DFT results

PBE predicts that Ti3Zn (Pm-3m) (on the lattice of Ti3Au) has a Hill-averaged Poisson ratio of 0.284, an isotropic aggregate VP of 5.565 km s⁻¹, a polycrystalline shear wave velocity of 3.056 km s⁻¹ and a Debye characteristic temperature from elastic data of 395.5 K.

PBE gives Ti4MoN5 (R-3m) (+2% (0001) biaxial strain, out-of-plane dimension fixed) a nearest-neighbor distance averaged over all atoms of 2.152 Å, a d_min(Ti–first shell) of 2.137 Å and a maximum distance from Ti to its first-shell neighbors of 2.156 Å.

LDA gives IrAsS (Pmn21) an E_f of -0.67 eV atom⁻¹.

PBEsol gives RuSnS4 (Cmmm) an a-axis length of 7.943 Å, a cell parameter along the b axis of 8.009 Å, a unit-cell parameter c of 3.762 Å, a density of 4.830 g/cc and a nearest-neighbor distance averaged over all atoms of 2.370 Å.

r2SCAN predicts that ordered Zr0.25Ti0.75Si0.75Ge0.25 (Pm) (+2.4% (001) biaxial strain, out-of-plane dimension fixed) has an electronic density of states near the Fermi level (within about 0.2 eV) of 0.292 states/eV per atom, a strain energy of 18.88 meV per atom and a half-trace of the in-plane stress tensor (compression negative) of 7.691 GPa.

PBEsol gives Nb3Sn (Pm-3m) an average volume per atom of 18.1 Å^3/atom. When Nb3Sn (Pm-3n) is measured, the volume is 18.33 Å³/atom (diffraction).

r2SCAN gives Ca2LaMn4O8 (Amm2) a total magnetic moment per atom of 0.57 μ_B/atom.

r2SCAN predicts that RbSr3AsSe2 (P4/mmm) (-3% (001) biaxial strain, out-of-plane dimension fixed) has an electronic density of states near the Fermi level (within about 0.2 eV) of 0.180 states/eV per atom, a strain energy of 17.86 meV per atom and a half-trace of the in-plane stress tensor (compression negative) of -2.727 GPa.

LDA predicts that ZnInGe (F-43m) has a lowest Γ-point phonon frequency excluding acoustic modes (imaginary reported as negative) of 95.30 1/cm.

PBEsol gives PtAgCu2 (P2/m) an electronic density of states near the Fermi level (within about 0.2 eV) of 0.344 states/eV per atom and a ⟨vF⟩ of 7.309 10⁵ m/s.

PW91 gives NbFeZn2 (P4/mmm) a total magnetic moment per atom of 0.60 μ_B/atom.

LDA gives CuAsH4 (Cmmm) a theoretical VBM–CBM gap of 0.00 eV.

r2SCAN gives Pt2Si (Fm-3m) an average volume per atom of 15.4 Å^3/atom. In the lab, Pt2Si (I4/mmm) shows a volume of 15.49 Å³/atom (diffraction).

PBE predicts that CsAlSiO4 (P63) (remark: doubtful: it includes the strain energy of another functional's geometry) has an E_f of -2.73 eV atom⁻¹.

WC predicts that MgNi2Sn (Fm-3m) has an average volume per atom of 14.2 Å^3/atom. When MgNi2Sn (Fm-3m) is measured, the volume is 14.17 Å³/atom (diffraction).

PBEsol predicts that a 2D sheet of SnSe (biaxial strain ε∥ = +2%) (remark: doubtful) has a harmonic average of the effective mass of holes over crystal directions of 0.128 m0.

HSE06@PBE predicts that BaPbSn2O6 (Pmm2) (at 4 GPa) has a theoretical Eg (direct) of 3.300 eV.

PBEsol gives Hg3SSeTe (Imm2) an average volume per atom of 23.6 Å^3/atom.

revPBE gives Ru3NiSi4 (Pm) a theoretical VBM–CBM gap of 0.00 eV.

LDA gives orthorhombic ZnGeN2 (Pna21) ((001)-plane biaxial strain: +4.5%) an average volume per atom of 11.9 Å^3/atom. Experiment gives unstrained ZnGeN2 (Pna21) a volume of 11.40 Å³/atom (diffraction).

GLLB-SC gives β-quartz SiO2 (+0.5% axial strain in the [1-100] direction) an electron effective mass m* of 0.57 m0. Measurements on SiO2 (amorphous) find an electron mass of 0.5 m_e (film, tunnelling effective mass, thermally grown thin oxide, Fowler-Nordheim tunnelling).

HSE06 predicts that a 2D sheet of ZrSn3S8 has a theoretical Eg (direct) of 2.067 eV.

HSE06@PBE gives rock-salt NaCl (Fm-3m) (+3% uniaxial strain along [111], other dimensions held) a theoretical VBM–CBM gap of 6.33 eV. When unstrained NaCl (Fm-3m) is measured, the band gap is 8.5 eV.

SevenNet-0+D3(BJ) (machine-learned potential) gives ordered Mg0.5Zn0.5In2O4 (F-43m) a lowest Γ-point phonon frequency excluding acoustic modes (imaginary reported as negative) of 68.97 1/cm.